| Compound | Symmetry | Case | Theory | Remark | Result | measured |
|---|---|---|---|---|---|---|
| 1T-Li2MnO2 | - | - | vdW-DF | - | net magnetization 1.00 Bohr magnetons per atom | - |
| chalcopyrite MgSiP2 | - | -0.8% uniaxial strain along [001] | PBE | - | directionally averaged hole effective mass (harmonic mean) 0.342 mₑ; E(ε) − E(0) 0.173 meV/atom; σ_uniaxial (tensile > 0) -0.295 GPa | - |
| tetragonal NbWCr2N2 | P4/nmm | -0.75% biaxial strain in the (100) plane | PBEsol | - | mean atomic volume 10.6 Å^3/atom | - |
| orthorhombic ScGaNb2O8 | C222 | - | PET-OMat-S (machine-learned potential) | - | wavenumber of the lowest-lying optical phonon at the Brillouin zone centre (negative if imaginary) -90.79 cm-1 | - |
| hexagonal KMnCO3F | P-6m2 | - | LDA | not the ground state | mean atomic volume 12.3 Å^3/atom | - |
| zinc-blende InN | - | -3% biaxial strain in the (001) plane, other dimensions held | HSEsol | - | calculated lowest direct bandgap 0.661 eV | unstrained InN (zincblende, F-43m): band gap 0.61 eV (direct) |
| monoclinic Pt3TeSSe4 | Cm | - | r2SCAN | doubtful: it includes the strain energy of another functional's geometry | formation enthalpy -0.41 eV atom⁻¹ | - |
| Co3Sn2S2 | R-3m | - | PBE | - | mean atomic volume 15.8 Å^3/atom | volume 15.54 Å³/atom (diffraction) |
| wurtzite CdS | P63mc | +0.75% biaxial strain in the (0001) plane | HSE06 | - | calculated VBM–CBM gap 2.13 eV | unstrained CdS (greenockite, P63mc): band gap 2.4 eV |
| westerveldite (FeAs) | - | +1.5% biaxial strain in the (100) plane | PBE | - | maximum local spin moment 0.960 Bohr magnetons | unstrained FeAs (orthorhombic MnP-type, Pnma): ordered moment 0.5 μB (powder, for Fe, 12 K, neutron diffraction) |
| β-Mg2Si | - | - | HSE06 | - | calculated lowest direct bandgap 2.577 eV | smallest direct gap 2.17 eV (roughly, at 77 K, by reflectivity) |
| PtPd2NiSi4 | P4mm | -2.4% biaxial strain in the (001) plane | MACE-MPA-0 (machine-learned potential) | - | E(ε) − E(0) 13.39 meV/atom; average in-plane stress (tensile positive) -6.637 GPa | - |
| Ta2Nb4C3 | P-3m1 | +0.75% uniaxial strain along [1-100] | PBE | doubtful | mean density of states in a window of roughly ±0.2 eV centred on EF 0.337 states/eV per atom | - |
| perovskite KZnF3 | Pm-3m | -1.5% uniaxial strain along [001] | r2SCAN | - | mean atomic volume 13.2 Å^3/atom | unstrained KZnF3 (Pm-3m): volume 13.29 Å³/atom (diffraction) |
| trigonal GaYN2 | P3m1 | - | PBE | - | G_Hill 38.22 GPa; polycrystalline Young's modulus (Hill) 103.5 GPa; second-order elastic constant C11 176.1 GPa; second-order elastic constant C12 83.92 GPa; second-order elastic constant C13 94.99 GPa | - |
| orthorhombic MgBe4SSe4 | Imm2 | - | PBEsol | - | bulk elastic modulus 74 GPa | - |